Computed values

When CrTiHfN3 in Imm2 is calculated with vdW-DF-cx, the magnetization M is 0.35 μB per atom.
When PtSSe in P3m1 is calculated with r2SCAN+D3(BJ), the electronic density of states near the Fermi level (within about 0.4 eV) is 0.092 states/eV per atom.
In experiments on TiO2 (P42/mnm), the ionisation energy is 7.36 eV (single crystal, (001) face, photoelectron spectroscopy). When the (001) facet of titanium oxide TiO2 in Pnma (9.0 Å thick film) is calculated with LDA+U, the ionisation energy is 6.62 eV.
We ran PBE+D3(BJ) on vanadium at the Ti position in ordered Hf0.5Ti0.5Se2 in P-3m1 (substitution level 1/4) and found that its electronic density of states near the Fermi level (within about 0.4 eV) is 0.318 states/eV per atom, its near-EF spin polarization is 35.61 %, its net spin magnetization integrated over the cell is 1.277 μB and its maximum spin magnetic moment on a single atom is 1.244 μB.